Calculated properties

ordered K0.5Rb1.5PdH2 [Amm2], -2.4% uniaxial strain along [010]
functional: HSE06
calculated smallest direct gap: 1.895 eV
energy relative to the unstrained cell: 1.356 meV/atom
uniaxial stress, positive in tension: -0.789 GPa

arsenic sulfoiodide [C2/m]
functional: vdW-DF3-opt2
formation energy: -0.38 eV/atom

RbYSe2 [R3m]
functional: WC
remark: doubtful: it includes the strain energy of another functional's geometry
formation energy: -1.75 eV/atom

ordered In0.4Ga0.2Al0.4N [I-4m2]
functional: r²SCAN+D3(BJ)-ATM
remark: doubtful: it includes the strain energy of another functional's geometry
formation energy: -0.78 eV/atom

VTaNbC3 [P-3m1]
functional: LDA
volume: 10.1 Å³/atom

Ni2B [I4/mcm], -2.4% uniaxial strain along [001]
functional: HSE06
density of states within about 0.2 eV of the Fermi level: 0.393 states/eV per atom
energy relative to the unstrained cell: 4.631 meV/atom
uniaxial stress, positive in tension: -6.797 GPa

CaMgPb [Pnma]
functional: PET-OMAD-S (machine-learned potential)
bulk modulus: 36 GPa

ordered In0.75Al0.25Sb0.25P0.75 [Pm]
functional: PBEsol
formation energy: -0.19 eV/atom

MnCoTe [F-43m]
functional: r²SCAN
density of states within about 0.2 eV of the Fermi level: 0.425 states/eV per atom
mean Fermi velocity: 4.683 10⁵ m/s
spin polarisation near the Fermi level: 97.32 %
largest spin moment on one atom: 3.852 μB

Ba2AuAs [R-3m]
functional: r²SCAN
energy relative to the Fm-3m structure: 40.22 meV/atom

ZnYAl4 [Immm]
functional: HSE06
calculated band gap: 0.00 eV

silver thiophosphate [Pmn21], -1% biaxial strain in the (100) plane
functional: r²SCAN
volume: 21.3 Å³/atom
experiment: unstrained Ag3PS4 (Pmn21): volume 21.32 Å³/atom (diffraction)